First-principles data

Calculations on MnPO₄ [Cmcm, No. 63] with DFT-PBE yield a density of electronic states g(E) within roughly 0.4 eV on either side of the Fermi level of 0.134 states/eV per atom, a spin polarization around the Fermi energy of 99.90 % and a largest on-site spin moment of 3.673 Bohr magnetons.
With RPBE, we obtain for Nb₂WCN₂ [P3m1, No. 156] a density of electronic states g(E) within roughly 0.4 eV on either side of the Fermi level of 0.171 states/eV per atom.
With SevenNet-l3i5 (machine-learned potential), we obtain for the (101) face of cooperite (PtS) (t_film = 12.1 Å) a surface formation energy of 0.65 J m-2.
Calculations on Hg on the Zn site (Hg_Zn) (site 1 of 2) in Cd₂Zn₂S₃Se [P3m1, No. 156] (site fraction 1/8) with DFT-r2SCAN yield a calculated largest gap near E_F of 1.198 eV and a calculated energy gap between occupied and unoccupied states of 1.198 eV.
With DFT-PBEsol, we obtain for the (100) face of InAl₂Sb₃ [Imm2, No. 44] (t_film = 6.7 Å) a calculated band gap of 0.00 eV.
Calculations on a sheet of TaSe2 [P63/mmc] (4 layers) with r2SCAN+rVV10 yield an E_vac − E_F of 5.58 eV. Experimentally, TaSe2 (P63/mmc) has a work function of 5.5 eV (film, 4 layers, in-situ ultraviolet photoemission).
With DFT-PBEsol, we obtain for a (110) film of NiW (about 9 Å thick, with Pt for the outermost W) an E_vac − E_F of 5.07 eV.
With PET-OMat-S+D3(BJ) (machine-learned potential), we obtain for the (110) face of chalcopyrite AgGaS₂ [I4̄2d, No. 122] (t_film = 5.9 Å) a surface formation energy of 0.60 J m-2.
Calculations on the (001) face of C54-TiSi₂ (t_film = 4.3 Å) with DFT (LDA) yield a density of electronic states g(E) within roughly 0.2 eV on either side of the Fermi level of 0.810 states/eV per atom.
With PBE0@PBE, we obtain for a nanosheet of AlGa₃Te₄ an E_vac − E_VBM of 5.68 eV.
With PET-MAD-S 1.6 (machine-learned potential), we obtain for Zr2Sc4VTe2 [Amm2] a heat of formation of -0.62 eV/atom.
Calculations on CdHgSSe [R3m, No. 160] with DFT-PBE yield a mean atomic volume of 28.4 A^3/atom.